First-principles data

| formula | symmetry | system | functional | result | measured |
|---|---|---|---|---|---|
| orthorhombic NdO(NO3) | #54 | - | r²SCAN+rVV10 | electron band mass 9.70 mₑ | - |
| tetragonal Hf3FePt12 intermetallic | #123 | - | DFT (r2SCAN) | mean Bader basin volume V_Bader of Hf 11.3 Å3; mean Bader basin volume V_Bader of Fe 9.9 Å3; mean Bader basin volume V_Bader of Pt 17.3 Å3 | - |
| tetragonal HfNi8 intermetallic | #139 | - | DFT (r2SCAN) | density of states at the Fermi level with spin-orbit coupling 0.92 per eV per atom; cohesive energy per atom with spin-orbit coupling (SOC) 4.88 eV atom⁻¹ | - |
| rhombohedral francium rubidium silver arsenide (FrRb2Ag3As2) | #166 | - | r²SCAN + spin-orbit coupling | magnitude of the valence-band spin splitting 0.00 meV; valence-band spin-splitting constant 0.00 eV Å; SOC-induced conduction-band spin splitting 0.00 meV; linear spin-splitting coefficient of the conduction band 0.00 eV Å | - |
| hexagonal Zr3NiCuAuAl3 | #174 | - | DFT (r2SCAN) | real relative permittivity (n² − k²) at 633 nm 0.13; imaginary part of the dielectric constant at a wavelength of 633 nm 22 | - |
| monoclinic C10H6Cd2O10 | #15 | - | r²SCAN+rVV10 | elastic shear modulus 19.2 GPa; modulus of elasticity in tension 49.5 GPa; Poisson's ratio 0.29; theoretical density 3.05 g cm⁻³; hydrostatic bulk modulus 34.7 GPa; elastic anisotropy (universal index) 2.3 | - |
| C28H36S2 | P-1 | - | r²SCAN+rVV10 | m_e* (7° from [100]) 1.3 mₑ; m_e* at 2° from b 8.9 mₑ | - |
| monoclinic calcium platinum silicide (Ca3Pt4Si2) | #12 | - | DFT (r2SCAN) | real relative permittivity (n² − k²) at 633 nm -5.3; imaginary part of the dielectric constant at a wavelength of 633 nm 12 | - |
| orthorhombic YAg2Zn5 intermetallic | #71 | - | DFT (r2SCAN) | imaginary dielectric function ε_2 (interband only) at 3 eV 12; imaginary dielectric function ε_2 (interband only) at 5 eV 4.4 | - |
| orthorhombic Ge5Te4S | #44 | - | r²SCAN+rVV10 shifted to the HSE06 gap | refractive index n (λ → ∞) 5.89; ε_∞ 34.7; refractive index at 589 nm 4.99; long-wavelength refractive-index anisotropy 1.261; Δn(589 nm) 2.350; threshold energy for direct absorption of 1 per micrometer 0.83 eV | - |
| Ti3NiRh2GaAl2 | Amm2 | - | DFT (r2SCAN) | minimum Ni–Al interatomic distance 2.41 Å; minimum Ni–Ga interatomic distance 2.42 Å; minimum Rh–Al interatomic distance 2.62 Å; minimum Ti–Rh interatomic distance 2.64 Å | - |
| orthorhombic VRh3 intermetallic | #59 | - | DFT (r2SCAN) | ħω_p (intraband, unscreened) 4.21 eV; minimum unscreened plasma energy over polarizations 3.75 eV; lowest bulk plasmon energy 10.03 eV; plasmonic FOM (−Re ε/Im ε) at 633 nm 0.05; solar absorptivity of the opaque material 30 %; light transmittance τ_v of a 10 nm layer 6 % | - |
| tetragonal nickel silicide (Ni5Si3) | #108 | - | DFT (r2SCAN) | ΔH_f -0.5 eV atom⁻¹ | - |
| tetragonal yttrium copper telluride (Y5Cu2Te) | #140 | - | DFT (r2SCAN) | optical reflectivity R at 450 nm 40 %; optical reflectivity R at 550 nm 50 %; optical reflectivity R at 633 nm 49 %; optical reflectivity R at 650 nm 50 % | - |
| monoclinic lithium strontium iridium oxide (LiSr3IrO6) | #15 | Ir-193 Moessbauer spectrometry | DFT (r2SCAN) | δ_IS (Ir, rel. to Ir metal) 0.14 mm/s | - |
| rhombohedral scandium rhodium silicide (ScRh3Si7) | #167 | - | DFT (r2SCAN) | volume 15 A^3/atom | volume 14.56 Å³/atom (diffraction) |
| Y4AuSeS2 | P2/m | - | DFT (r2SCAN) | Fermi-level density of states 0.56 per eV per atom | - |
| orthorhombic gold thallium antimonide (AuTlSb) | #33 | - | r²SCAN+rVV10 | bulk modulus B 62 GPa | - |
| tetragonal yttrium zirconium indium carbide (Y2ZrInC) | #123 | - | DFT (r2SCAN) | ρλ along the worst axis 25.3 ×10⁻¹⁶ Ω m² | - |
| cubic magnesium boride (MgB12) | #225 | - | DFT (r2SCAN) | first-order pressure coefficient of the electronic gap -5.7 meV/GPa; calculated volume deformation potential of the band gap a_V 1.19 eV; calculated change in the smallest direct energy gap per unit volumetric strain -0.12 eV; hydrostatic bulk modulus 209 GPa | - |
| trigonal MgPtTeO6 | #163 | - | DFT (r2SCAN) | mean Bader basin volume V_Bader of Mg 5.1 Å3; mean Bader basin volume V_Bader of Pt 12.4 Å3; mean Bader basin volume V_Bader of Te 8.6 Å3; mean Bader basin volume V_Bader of O 12.7 Å3 | - |
| orthorhombic tungsten chromium boride (W3CrB3) | #63 | - | DFT (r2SCAN) | ħω_p (intraband, unscreened) 4.37 eV; minimum unscreened plasma energy over polarizations 4.31 eV; plasmonic FOM (−Re ε/Im ε) at 633 nm 0.31; solar absorptivity of the opaque material 36 %; light transmittance τ_v of a 10 nm layer 24 %; hyperbolic spectral bandwidth Δ(ħω) 0.00 eV | - |
| orthorhombic ScMg5Au6 intermetallic | #71 | - | DFT (r2SCAN) | elastic constant C44 51.4 GPa; elastic constant C55 17.9 GPa; elastic constant C66 53.4 GPa | - |
| rhombohedral sodium manganese rhodium oxide (Na3MnRh3O8) | #166 | - | r²SCAN+U shifted to the HSE06 gap | calculated optical absorption onset relative to E_g 0.05 eV; threshold energy for direct absorption of 10 per micrometer 2.94 eV; linear absorption coefficient (direct transitions, 589 nm) 0.00 per μm; limiting efficiency of a 0.5-micrometre-thick solar cell based on the direct absorption spectrum 11.7 % | - |